In experiments on GaTe (C2/m), the band gap is 1.66 eV (monoclinic layered, photoluminescence). According to DFT-r2SCAN, monoclinic gallium telluride (C2/m, No. 12) has a computed band gap of 1.5 eV.

At the DFT-r2SCAN level, Hf₃Zr₃Os₄Hg₃ (I4mm, No. 107) shows a net moment of 0.0 μB per atom.

According to optB86b-vdW, LiAlNb2Se4Cl3 (R3) has an exfoliation energy of 12.3 meV/Å².

According to DFT-PBEsol, Cs₃Nb₈O₁₂ (I4mm, No. 107) has a shear modulus of 52 GPa and a Young's modulus of 131 GPa.

At the HSEsol level, BeB₁₂H₁₂ (C2/c, No. 15) shows a computed least direct gap of 7.03 eV, a density of 0.89 g/cm³ and an energy above competing phases of -101 meV/atom.

At the DFT-HSE06 level, Ti2SnO5 (Cmcm) shows a volume of 19 Å³ per atom.

At the r2SCAN+rVV10 level, K2PtTe2 (Immm) shows a bulk modulus of 28 GPa.

According to r2SCAN+D4, Sc₃Bi₂I₂ (R-3m, No. 166) has a shear modulus of 17 GPa and a Young's modulus of 42 GPa.

At the DD-RSH-CAM with spin-orbit coupling level, Li₄Cd₂P₂Se (P-3m1, No. 164) shows a computed band gap of 2.4 eV.

At the DFT-r2SCAN level, Ti₁₂Si₁₇As₇ (Amm2, No. 38) shows a bulk modulus of 134 GPa.

At the DFT-r2SCAN level, ErLuNi (Pnma, No. 62) (remark: 4f levels left out) shows a computed band gap of 0.0 eV.

At the DFT-r2SCAN level, CsSc3O5 (R32) shows a bulk modulus of 119 GPa.